Simulation summary

DFT-HSE06 run on BaBrI [F-43m, No. 216] finished: calculated band gap = 5.23 eV; vs experiment: BaBrI (Pnma): band gap = 5.58 eV (measured exciton peak)
GW (G₀W₀@PBE) run on ordered AlSe0.5S0.5 [R3m, No. 160] finished: calculated band gap = 2.18 eV
GW (G₀W₀@PBE) run on Cl6TeTl2 [Fm-3m, No. 225], under uniaxial strain of -1% in the [001] direction finished: calculated band gap = 3.26 eV
DFT-PBE run on Al8C3Si3 [Cm, No. 8], biaxial ε∥ = +1%, (001) plane finished: calculated band gap = 0.00 eV
rVV10 run on MoTi [Cmmm, No. 65], under 12 GPa pressure finished: calculated band gap = 0.00 eV
HSE06@PBE run on Ca2F6Mg2O [Pmmn, No. 59], biaxial ε∥ = +2%, (001) plane finished: calculated band gap = 6.33 eV
PW91 run on TlInNb2S4Se4, sheet finished: calculated band gap = 0.00 eV
DFT-PBEsol run on CaRh2O4 [Fd-3m], +1.5% uniaxial strain along [111] finished: calculated band gap = 1.06 eV
vdW-DF2 run on fct FePt, under 20 GPa pressure finished: calculated band gap = 0.00 eV
DFT-PBEsol run on AgCo2 [P-3m1, No. 164], keeping the RhCo2 lattice finished: calculated band gap = 0.00 eV
HSE06@PBE run on ordered Ga0.75Al0.25P [P3m1, No. 156], keeping the Ga3AlAs4 lattice finished: calculated band gap = 1.77 eV
DFT-PBEsol run on Ga [Cmce, No. 64], (001) biaxial strain, ε∥ = -3.6%, ε⊥ = 0 finished: calculated band gap = 0.00 eV; vs experiment: unstrained Ga (Cmce): band gap = 0 eV (a metal, no gap)
HSE06+SOC run on ordered Si0.75Sn0.25 [P-4m2, No. 115] finished: calculated band gap = 0.67 eV
rev-vdW-DF2 run on ScBa2Cu3O7 [Pmmm] finished: calculated band gap = 0.00 eV
PBE+D3 run on Ba2InSbSe5 [Cmc21, No. 36] finished: calculated band gap = 0.81 eV; vs experiment: band gap = 1.92 eV (powder)
PW91 run on AlCuI4, ultrathin sheet, under an in-plane biaxial strain of +0.5% finished: calculated band gap = 0.59 eV